DFT results

A (101)-oriented surface of Ba₆SrBi₃F₈ (P4/mmm) was studied in PBEsol, where its surface energy σ equals 0.52 J/m2.
Within r²SCAN, YNi₂Si₂ (I4/mmm) is found to have a crystallographic density Dx of 5.89 g/cm^3, an E_hull (compound itself excluded from the hull) of -60 meV/atom, a cohesive energy of 5.43 eV atom⁻¹ and a DOS at the Fermi level of 0.60 per eV per atom.
Within r²SCAN+U, CaV₂O₄ (P2₁) is found to have a maximum magnetic moment on an individual atom of 1.46 μB, a μ0M of 0.00 T and a min(E_non-FM) − EFM of -53 meV per magnetic atom. When CaV2O4 (antiferromagnetic low-temperature phase, P21/c) is measured, the ordered moment is 1.06 μB (for V, neutron powder diffraction).
Within HSE06 with independent particles, at long wavelengths, Cs3MgTiBr9 (P6322) (wavelength: 589) is found to have a HSE06 independent-particle refractive index in the long-wavelength limit of 1.89 and a static birefringence Δn (HSE06, IPA) of 0.001.
TaNb₆Al (Pm3̄) was studied in r²SCAN, where its r2SCAN superconducting gap anisotropy on the Fermi surface equals 43 %, its ξ_clean (r²SCAN) equals 72 nm, its intrinsic London penetration depth calculated with r²SCAN equals 83 nm, its λ⟨ω²⟩ (r2SCAN) equals 208 meV², its ω_log (r2SCAN) equals 16.2 meV and its Jd (clean limit) equals 20 MA/cm².
Within r²SCAN+U, V₂P₂O₇ (P2₁/c) is found to have an E_form of -2.45 eV atom⁻¹.
Within r²SCAN, the (0001) surface of LaSiTe3 (R-3) is found to have a surface energy σ of 0.03 J/m2.
Within r²SCAN, NbW₂ (I4/mmm) is found to have a crystallographic density Dx of 15.44 g/cm^3, an E_hull (compound itself excluded from the hull) of 1 meV/atom, a cohesive energy of 7.52 eV atom⁻¹ and a DOS at the Fermi level of 0.36 per eV per atom.
Ba₄ZrN₄ (P1̄) was studied in HSE06, where its computed band gap Eg equals 1.84 eV.
orthorhombic CaZrO₃ (Pnma) was studied in r²SCAN, where its magnetization M equals 0.00 Bohr magnetons per atom.
Within r²SCAN+U, MnV₂F₆ (P4₂/mnm) is found to have a maximum magnetic moment on an individual atom of 4.26 μB, a μ0M of 0.10 T and a min(E_non-FM) − EFM of -7 meV per magnetic atom.
Within r²SCAN+U, Cu₂Ta₃NbO₁₁ (Cc) is found to have a magnetization M of 0.00 Bohr magnetons per atom.
Nb₄NiP (P4/mcc) was studied in r²SCAN+rVV10, where its E_form equals -0.51 eV atom⁻¹.
Within HSE06+D3, MgGeS₂ (P3̄m1) is found to have an average volume per atom of 17.9 A^3/atom.
beta-KBiP₂Se₆ was studied in G0W0 with spin-orbit coupling, where its computed band gap Eg equals 2.27 eV.
Within PBEsol, CoAuO₂ (R3̄m) is found to have an average volume per atom of 10.8 A^3/atom.
Within r²SCAN, a (101̄1)-oriented surface of Sc₄Zr₅ (R3̄m) is found to have a vacuum work function of 3.58 eV.
Within r²SCAN, ScRh2In (I4/mmm) is found to have a crystallographic density Dx of 9.28 g/cm^3, an E_hull (compound itself excluded from the hull) of 25 meV/atom, a cohesive energy of 5.23 eV atom⁻¹ and a DOS at the Fermi level of 0.27 per eV per atom.
Lu₃Ga₅O₁₂ garnet was studied in r²SCAN+rVV10, where its crystallographic density Dx equals 7.92 g/cm^3, its E_hull (compound itself excluded from the hull) equals -27 meV/atom and its cohesive energy equals 6.01 eV atom⁻¹.
LiCrO₂ (Fd3̄m) (temperature: 300, grain: 20) was studied in Boltzmann equation in r²SCAN+U (remark: without scattering by spins), where its average lattice thermal conductivity at 300 K from the Boltzmann transport equation with r2SCAN+U equals 13.40 W m⁻¹ K⁻¹, its lowest directional κL at 300 K (r2SCAN+U, phonon BTE) equals 13.40 W m⁻¹ K⁻¹, its ratio of κph along the most conductive direction to that along the least conductive (300 K, Boltzmann equation, r²SCAN+U) equals 1.00 and its average lattice thermal conductivity at 300 K for a grain size of 20 nm (r2SCAN+U) equals 4.6 W m⁻¹ K⁻¹.
Sm₃BiO₃ (P4₂/mnm) was studied in r²SCAN, where its rigidity modulus equals 42 GPa and its Young's modulus E equals 110 GPa.
Within PBE0, CaFe2O4-type BaLa₂O₄ is found to have a magnetization M of 0.00 Bohr magnetons per atom.
BaSnTe2 (R-3m) was studied in r²SCAN, where its E_form equals -1.12 eV atom⁻¹.
Within PBEsol, Li2Ca6Sc4O11 (R-3m) (wavelength: 555, thickness: 200) is found to have a reflectance difference between polarizations at 555 nm of 13 points.